1. rhombohedral Li3AgCl4 (R3m), under biaxial strain of -1% in the (0001) plane: DFT-r2SCAN calculated energy band gap 3.2 eV
2. Ag2CoAl3 (P4/mmm): DFT (LDA) density of electronic states g(E) within roughly 0.2 eV on either side of the Fermi level 0.399 states/eV per atom, spin polarization near E_F -21.02 %, maximum site-projected spin moment 0.339 Bohr magnetons
3. SrAg5 (P6/mmm), +1.5% biaxial strain in the (11-20) plane: DFT-r2SCAN density of electronic states g(E) within roughly 0.2 eV on either side of the Fermi level 0.382 states/eV per atom, total energy per atom referenced to zero strain 2.614 meV atom⁻¹, direction-averaged in-plane stress σ_ip (positive for tension) 1.412 GPa
4. tetragonal NiIn2 (I4/mcm): DFT (LDA) density of electronic states g(E) within roughly 0.4 eV on either side of the Fermi level 0.471 states/eV per atom
5. SnSTe (P3m1): rVV10 a 3.968 Å, lattice constant c 12.32 Å, calculated density 5.506 g cm⁻³, mean nearest-neighbour (NN) spacing 2.800 Å
6. ScIn2AlN4 (R-3m): DFT-PBEsol electron effective mass 0.49 m_0
7. rhombohedral Ga3Al2PSb4 (R3m): PET-OMAD-S (machine-learned potential) volume 27 Å3/atom
8. trigonal Cs2Mg2Si2O7 (P-31m): DFT-r2SCAN volume 13 Å3/atom
9. tetragonal Na2Mg2SbBi (P4mm): DFT-PBEsol Debye temperature from elastic wave velocities 206.7 K
10. 3R-CuCNS: DD-RSH-CAM calculated lowest direct band-gap energy E_dir 4.879 eV [expt.: CuCNS (rhombohedral beta-CuCNS, R3m): smallest direct gap = 3.84 eV (film, UV-vis absorption)]
11. trigonal TlSnGaF6 (P3): DFT-HSE06 calculated energy band gap 5.3 eV
12. monoclinic InAl4P5 (Cm): DFT-PBEsol formation enthalpy -0.5 eV/atom
13. tetragonal Cu2GaBS4 (I-4): DFT-PBEsol m_h* (harmonic average over directions) 0.865 m_0, VRH shear modulus G 48.42 GPa, Hill-averaged Young's modulus 125.8 GPa, highest Γ-point phonon frequency of the simulation cell 610.1 cm-1, excess enthalpy over a mechanical mixture of I-42d CuBS2 and I-42d CuGaS2 9.103 meV atom⁻¹, ν (Hill average) 0.299
14. rhombohedral Cu6TeSe6 (R-3m): DFT-r2SCAN calculated density 5.968 g cm⁻³, mean nearest-neighbour (NN) spacing 2.527 Å, a 11.63 Å, lattice constant c 7.008 Å, mean distance between the copper site and the 6 closest atoms 2.545 Å
15. cubic Rb4HI3 (Pm-3m): DFT (LDA) m_h* (harmonic average over directions) 4.239 m_0, VRH shear modulus G 6.56 GPa, Hill-averaged Young's modulus 17.09 GPa, highest Γ-point phonon frequency of the simulation cell 191.1 cm-1, ν (Hill average) 0.303, polycrystalline longitudinal elastic wave velocity v_l 2.562 km s⁻¹
16. monoclinic KLa2NbO6 (C2/m): DFT-HSE06 calculated energy band gap 5.3 eV
17. Sr4RuN4 (C2/c): SevenNet-0 (machine-learned potential) formation enthalpy -0.5 eV/atom
18. orthorhombic InGa4Sb5 (Imm2): PET-OMAD-S (machine-learned potential) Debye temperature from elastic wave velocities 222.2 K
19. orthorhombic Mo3WGe8 (Immm): PET-OMAD-S (machine-learned potential) volume 15 Å3/atom
20. K2Ag2SeTe (P-6m2): HISS volume 30 Å3/atom
21. tetragonal RuRh3Pt4 (P4/mmm): DFT-PBEsol min. optical phonon freq. at Γ (imag. as negative) 90.55 cm-1
22. tetragonal NaZnAsO4 (I-4): DFT-r2SCAN volume 14 Å3/atom
23. In (I4/mmm): PBEsol+D3(BJ) (ρλ)_ab 6.913 10⁻¹⁶ Ω m², c-axis resistivity scaling figure of merit (ρ_0λ) 6.365 10⁻¹⁶ Ω m²
24. cubic Sr2Sn (Fm-3m), at a pressure of 8 GPa: DFT-PBEsol volume 34 Å3/atom [expt.: Sr2Sn (Pnma) at ambient pressure: volume = 37.95 Å³/atom (diffraction)]